Simulation summary

1. Sn2PdCu3Ag2 (Pm, No. 6): MACE-MPA-0 (machine-learned potential) (remark: without LO-TO splitting) maximum zone-center phonon frequency (no LO-TO splitting) 169 1/cm
2. ZnFe2LiAs2 (P4mm, No. 99): GGA-PBE (remark: without LO-TO splitting) maximum zone-center phonon frequency (no LO-TO splitting) 397 1/cm
3. GeBi2SeTe3 (Imm2, No. 44): PET-MAD-S 1.6 (machine-learned potential) (remark: without LO-TO splitting) maximum zone-center phonon frequency (no LO-TO splitting) 170 1/cm
4. cubic TaBiBa2O6: GGA-PBE (remark: without LO-TO splitting) maximum zone-center phonon frequency (no LO-TO splitting) 777 1/cm
5. InGaPAs (P3m1), at 3 GPa: PET-OMAD-S (machine-learned potential) (remark: without LO-TO splitting) maximum zone-center phonon frequency (no LO-TO splitting) 328 1/cm
6. Hg5STe4 (I4/mmm, No. 139): PET-OMat-S (machine-learned potential) (remark: without LO-TO splitting) maximum zone-center phonon frequency (no LO-TO splitting) 153 1/cm
7. ZnCdMgS3 (P3m1, No. 156): PET-OMAD-S+D3(BJ) (machine-learned potential) (remark: without LO-TO splitting) maximum zone-center phonon frequency (no LO-TO splitting) 418 1/cm
8. GeSnO4 (P2_1/c, No. 14), +1.6% (001) biaxial strain: rigid-ion Morse (force field) (remark: without LO-TO splitting) maximum zone-center phonon frequency (no LO-TO splitting) 885 1/cm
9. BiZrCaKO6 (F-43m, No. 216), in the KCaZrNbO6 lattice: SevenNet-l3i5 (machine-learned potential) (remark: without LO-TO splitting) maximum zone-center phonon frequency (no LO-TO splitting) 888 1/cm
10. cubic CsGeCl3 (Pm-3m, No. 221): r²SCAN (remark: without LO-TO splitting) maximum zone-center phonon frequency (no LO-TO splitting) 120 1/cm; vs measured: CsGeCl3 (R3m): highest zone-centre phonon 237 cm⁻¹ (powder, unpolarised Raman)
11. SnTiAs2Se2 (Imm2, No. 44): MACE-MPA-0 (machine-learned potential) (remark: without LO-TO splitting) maximum zone-center phonon frequency (no LO-TO splitting) 243 1/cm
12. TiTaSi2 (Cmmm, No. 65), -1% (001) biaxial strain: GGA-PBEsol (remark: without LO-TO splitting) maximum zone-center phonon frequency (no LO-TO splitting) 381 1/cm
13. Ru2ThGe2 (I4/mmm, No. 139): GGA-PBEsol (remark: without LO-TO splitting) maximum zone-center phonon frequency (no LO-TO splitting) 290 1/cm
14. 1T-PtS2, in the PtSe2 lattice: rev-vdW-DF2 (remark: without LO-TO splitting) maximum zone-center phonon frequency (no LO-TO splitting) 305 1/cm; vs measured: PtS2 (P-3m1): highest zone-centre phonon 343 cm⁻¹ (film, Raman)
15. AlGa2As2Sb (P3m1, No. 156), +1.5% axial strain in the [11-20] direction: r²SCAN (remark: without LO-TO splitting) maximum zone-center phonon frequency (no LO-TO splitting) 335 1/cm
16. RuTiBa2O6 (P4/mmm, No. 123): GGA-PBEsol (remark: without LO-TO splitting) maximum zone-center phonon frequency (no LO-TO splitting) 653 1/cm